C44, by material and method

B1 LiF
- calculated, PBE0: 66.1 GPa
- calculated, BEEF-vdW: 62.8 GPa
- calculated, HSEsol: 67.6 GPa
- calculated, r2SCAN: 67.3 GPa
- calculated, PBEsol: 61.88 GPa
- expt.: 63.2 GPa (cubic, single crystal, 298 K)
- expt.: 63.5 GPa (NaCl structure, single crystal, 298 K, adiabatic, ultrasonic)

fcc Rh
- calculated, PBE: 185.8 GPa
- calculated, PBEsol: 212.1 GPa
- calculated, r2SCAN: 197.2 GPa
- calculated, PBE0: 216 GPa
- calculated, LDA: 223.2 GPa
- expt.: 184 GPa (fcc, 300 K)

α-quartz GeO2 (P3121)
- calculated, PBEsol: 31 GPa
- calculated, PBE+D3(BJ): 33.7 GPa
- calculated, r2SCAN: 34.6 GPa
- calculated, PBE: 33.23 GPa
- calculated, WC: 23.75 GPa
- expt.: 38.6 GPa (single crystal, Brillouin scattering)

Si-I
- calculated, LDA: 76.74 GPa
- calculated, r2SCAN: 81.96 GPa
- calculated, PBE: 74.73 GPa
- calculated, HSE06: 81.5 GPa
- calculated, PBEsol: 73.72 GPa
- expt.: 80 GPa (cubic, single crystal, 298 K, adiabatic)
- expt.: 79.5 GPa (diamond cubic, single crystal, 300 K, picosecond acoustics phonon imaging)

Bi4Ge3O12 (I-43d)
- calculated, PBEsol: 41.4 GPa
- calculated, LDA: 43.9 GPa
- calculated, RPBE: 34.7 GPa
- calculated, r2SCAN: 44 GPa
- calculated, PBE: 38.3 GPa
- expt.: 43.6 GPa (single crystal, 298 K)

rutile ZnF2
- calculated, LDA: 37.6 GPa
- calculated, PBEsol: 34.63 GPa
- calculated, OFR2: 34.2 GPa
- calculated, HSE06: 37.2 GPa
- calculated, PBE0: 37.5 GPa
- expt.: 39.5 GPa

alpha-CaF2
- calculated, r2SCANh: 36 GPa
- calculated, PBE: 28.97 GPa
- calculated, HSE06: 32.4 GPa
- calculated, r2SCAN: 35.4 GPa
- calculated, LDA: 38.8 GPa
- expt.: 33.8 GPa (fluorite, single crystal, 295.5 K, adiabatic)
- expt.: 34.49 GPa (single crystal, 220 K)
- expt.: 33.83 GPa (single crystal)
- expt.: 34.7 GPa (cubic, single crystal, 298 K)

chalcopyrite AgGaSe2 (I-42d)
- calculated, PBE: 14.94 GPa
- calculated, r2SCAN+D3: 16.7 GPa
- calculated, PBEsol: 23.38 GPa
- calculated, LDA: 25.9 GPa
- calculated, HSE06: 25.1 GPa
- expt.: 21.2 GPa (inelastic neutron scattering)